Simulation summary

ordered HgS$_{0.5}$Te$_{0.5}$ in R3m, (11$\bar{2}$0) surface, d$_{slab}$ = 6.6 Å; PBEsol; electron affinity: 4.4 eV
wurtzite ZnTe in P63mc, (10-10) surface, 11.3 Å film; PW91 (remark: doubtful: it includes the strain energy of another functional's geometry); surface energy: 0.2 J/m2; vs experimental value: ZnTe (F-43m): surface energy = 0.56 J/m² ((110) face, fracture energy, fracture experiments)
Pt$_{3}$Ge (platinum germanide) in C2/m, (010) surface, d$_{slab}$ = 7.8 Å; PBEsol; surface energy: 2.0 J/m2
Na$_{2}$TaNbO$_{6}$ (sodium tantalum niobium oxide) in R3, N on the O site (site 1 of 2), 1/18 substitution; HSE06; calculated widest gap near the Fermi level: 1.675 eV; net spin moment of the cell: 1 μB; largest spin moment on one atom: 0.584 μB
TiSnGeSiO$_{8}$ in P1; r2SCAN; mean distance from Ti to its 4 nearest neighbours: 1.802 Å
rock-salt hafnium carbide, (001) surface, d$_{slab}$ = 9.2 Å; PBEsol (remark: doubtful: it includes the strain energy of another functional's geometry); surface energy: 2.0 J/m2; vs experimental value: HfC (phase not stated): mean surface energy = 1.825 J/m² (1773 K, multiphase equilibrium)
Zr2TiPtSi4 in Pm, As substituting for Si (site 2 of 4), under -2% of biaxial strain in the (001) plane (on the ordered crystal's own axes), 12.5% As; PBEsol; lattice constant a: 4.974 Å; lattice constant b: 3.655 Å; lattice constant c: 7.212 Å; mean distance from the doped site to its 9 nearest neighbours: 2.801 Å; change in volume per atom: 2.151 %
MnVO$_{4}$ (manganese vanadium oxide) in Cmmm; PET-OMat-S (machine-learned potential); shear modulus (Hill average): 95.79 GPa; Young's modulus (Hill average): 248.3 GPa
TiNbO$_{4}$ (titanium niobium oxide) in I$\bar{4}$m2, Zr on the Ti site, 1/5 substitution; HSE06; net spin moment of the cell: 3.907 μB; largest spin moment on one atom: 0.575 μB
ordered PbSe$_{0.5}$S$_{0.5}$ in P4/mmm; WC (remark: doubtful: it includes the strain energy of another functional's geometry); energy of mixing from PbSe and PbS in the Fm-3m structure: 13.20 meV/atom
InGa3Se4 in Cm, sheet, 2 layers; HSE06@PBE; calculated band gap: 2.1 eV
NiAs-type nickel(II) telluride in P6$_{3}$/mmc; PBE; calculated band gap: 0.0 eV
HfPtSi$_{2}$ (hafnium platinum silicide) in Pmn2$_{1}$, Ge on the Si site (next to 3 Hf, 4 Pt and 3 Si), 1/16 substitution; rev-vdW-DF2 (remark: doubtful: it includes the strain energy of another functional's geometry); substitution energy: 0.6 eV
fluorite-type CoSi2 in Fm-3m; PBE; volume: 13 Å³/atom; vs experimental value: volume = 12.87 Å³/atom (diffraction)
2H-copper aluminum oxide in P6$_{3}$/mmc, (11$\bar{2}$0) surface, d$_{slab}$ = 5.7 Å; PBEsol; ionization energy: 4.8 eV
ZrTiSi$_{2}$O$_{8}$ in P3; HSE06 (remark: doubtful: it includes the strain energy of another functional's geometry); energy of mixing from ZrSiO4 and TiSiO4 in the P321 structure: -5.225 meV/atom
ZrO2 in P42/nmc, (100) surface, 3.6 Å film; revPBE; ionization energy: 6.1 eV
GeSi$_{2}$N$_{4}$ in Pm, S on the N site (site 4 of 8), 1/16 substitution; PBE; lattice constant a: 7.891 Å; lattice constant b: 3.029 Å; lattice constant c: 8.071 Å; mean distance from the doped site to its 3 nearest neighbours: 2.202 Å; change in volume per atom: 4.406 %
rutile vanadium dioxide, (100) surface, d$_{slab}$ = 4.5 Å; LDA; net magnetic moment: 0.3 μB/atom
Ga$_{2}$Al$_{2}$NP$_{3}$ in Cm; PBE; mean distance from P to its 4 nearest neighbours: 2.371 Å
SrHg intermetallic in Pm$\bar{3}$m; PET-OMAD-S (machine-learned potential); volume: 30 Å³/atom; vs experimental value: volume = 30.16 Å³/atom (diffraction)
InPb$_{4}$Te$_{5}$ (indium lead telluride) in I4/mmm, (110) surface, d$_{slab}$ = 12.8 Å; r2SCAN (remark: doubtful: it includes the strain energy of another functional's geometry); surface energy: 0.2 J/m2
Cd$_{4}$Hg$_{4}$Te$_{3}$SSe$_{4}$ in R3m; PBEsol; density: 6.787 g/cm³; mean distance to the nearest neighbour: 2.648 Å; lattice constant a: 8.832 Å; lattice constant c: 21.54 Å; mean distance from S to its 4 nearest neighbours: 2.582 Å; mean distance from Te to its 4 nearest neighbours: 2.783 Å
ZrWC in P3m1; PBEsol; elastic constant C13: 136.8 GPa; elastic constant C33: 424.5 GPa; elastic constant C44: 56.90 GPa
Bi$_{3}$SbSTe$_{5}$ in P1, neutral Te-site vacancy (site 5 of 5), calculated in a cell of 30 atoms; r2SCAN+rVV10; calculated widest gap near the Fermi level: 0.279 eV; calculated gap between filled and empty levels: 0.279 eV
TiMoS$_{2}$Se$_{2}$ in P3m1, neutral antisite Mo on the Ti sublattice, pure-element reservoirs, 24-atom supercell; rev-vdW-DF2 (remark: doubtful: it includes the strain energy of another functional's geometry); formation energy: 1.6 eV
Cu5PdP2As2 in Fmm2; PBEsol; volume: 16 Å³/atom
ordered AlP$_{0.6}$Sb$_{0.4}$ in Cm; PBEsol (remark: doubtful); mean electron effective mass: 0.34 m_e
YScIn$_{2}$N$_{4}$ (yttrium scandium indium nitride) in R$\bar{3}$m; PBEsol (remark: doubtful); mean electron effective mass: 0.20 m_e
ordered AlSb$_{0.75}$P$_{0.25}$ in P$\bar{4}$3m, neutral Sb self-interstitial, pure-element reservoirs, 32-atom supercell; PBEsol; formation energy: 2.8 eV
double perovskite Cs$_{2}$AgInF$_{6}$; LDA; calculated smallest direct gap: 1.693 eV
ZrSnS$_{2}$Se$_{2}$ in Cm, free-standing 2D crystal, 1 ML; r2SCAN+rVV10 (remark: doubtful: it includes the strain energy of another functional's geometry); formation energy: -1.0 eV/atom